Calculated properties

LDA gives YGa$_3$N$_4$ (yttrium gallium nitride) (Pm$\bar{3}$m) a volume of 10.9 Å³ per atom.

PET-MAD-S 1.6 (machine-learned potential) gives ordered Mg$_{0.5}$Zn$_{0.5}$O (Pmc2$_1$) (+1.6% [100] uniaxial strain) a volume of 11.8 Å³ per atom.

GGA-PBE gives ordered Sr$_{0.5}$Ca$_{0.5}$Al$_2$Si$_2$ (P2/m) (-1% (001) biaxial strain) a volume of 21.7 Å³ per atom.

GFN1-xTB (tight binding) predicts that the Cu-Al compound Cu$_7$Al (R$\bar{3}$m) (-2.4% (11$\bar{2}$0) biaxial strain) has a volume of 14.7 Å³ per atom.

GGA-PBEsol gives La3ScO6 (Cm) a volume of 15.3 Å³ per atom.

r²SCAN gives CNTaW (P$\bar{6}$) a volume of 11.4 Å³ per atom.

Experimentally, unstrained Sr2Pd2In (C2/c) has a volume of 25.54 Å³/atom (diffraction). GGA-PBE predicts that Sr2Pd2In (C2/c) (-0.8% uniaxial strain along [001]) has a volume of 26.3 Å³ per atom.

SevenNet-l3i5+D3(BJ) (machine-learned potential) predicts that NaLaTi$_2$O$_6$ (sodium lanthanum titanium oxide) (I$\bar{4}$2m) (+2.4% (100) biaxial strain) has a volume of 11.9 Å³ per atom.

PBE+U predicts that the Gd-Fe-Ga-Al compound GdFe$_2$Ga$_2$Al$_8$ (Cmcm) has a volume of 15.7 Å³ per atom.

PET-MAD-S 1.6 (machine-learned potential) predicts that Na$_4$BaN$_2$ (sodium barium nitride) (I4$_1$/amd) has a volume of 21.6 Å³ per atom.

PET-OMat-S (machine-learned potential) gives C$_2$NbSi (P3m1) (-1.6% (0001) biaxial strain) a volume of 12.2 Å³ per atom.

In the lab, ClCsO4 (F-43m) shows a volume of 21.01 Å³/atom (diffraction). PBE+D3(BJ) gives cubic ClCsO$_4$ (F$\bar{4}$3m) a volume of 21.0 Å³ per atom.

PET-MAD-S 1.6+D3(BJ) (machine-learned potential) predicts that cubic Ba$_2$BiO$_6$Ta (+0.75% [001] uniaxial strain) has a volume of 15.8 Å³ per atom.

GGA-PBE gives CuPt-ordered Ga$_{0.5}$Al$_{0.5}$As (R3m) (+1.5% [1$\bar{1}$00] uniaxial strain) a volume of 24.0 Å³ per atom.

CHGNet 0.3.0 (machine-learned potential) predicts that PbZnO2 (P3m1) (at 0.5 GPa) has a volume of 16.7 Å³ per atom.

GGA-PBEsol gives ordered W$_{0.5}$Mo$_{1.5}$N (Imm2) (+1.5% (001) biaxial strain) a volume of 12.0 Å³ per atom.

Experimentally, NTa (P-62m) has a volume of 11.34 Å³/atom (diffraction). r²SCAN predicts that epsilon-NTa (P$\bar{6}$2m) has a volume of 11.4 Å³ per atom.

GGA-PBE gives the Li-Rh compound LiRh$_3$ (Imm2) (-0.8% (100) biaxial strain) a volume of 13.4 Å³ per atom.

Experiment gives BiO2 (P21/m) a volume of 23.80 Å³/atom (298 K, diffraction). GGA-PBEsol gives BiO$_2$ (bismuth oxide) (P4$_2$/mnm) a volume of 15.4 Å³ per atom.

PBE+D3(BJ) gives NbSnS2Se2 (P2/m) (-1.6% biaxial strain in the (100) plane) a volume of 22.1 Å³ per atom.

In experiments on C (Fd-3m), the volume is 5.67 Å³/atom (diffraction). r2SCAN+rVV10 predicts that diamond (C) has a volume of 5.6 Å³ per atom.

LDA gives ordered ZnS$_{0.5}$Te$_{0.5}$ (P3m1) a volume of 22.7 Å³ per atom.

LDA predicts that O$_4$SiTi (F$\bar{4}$3m) has a volume of 20.1 Å³ per atom.

GGA-PBE gives Ca2CuBiO4 (P4/mmm) a volume of 14.8 Å³ per atom.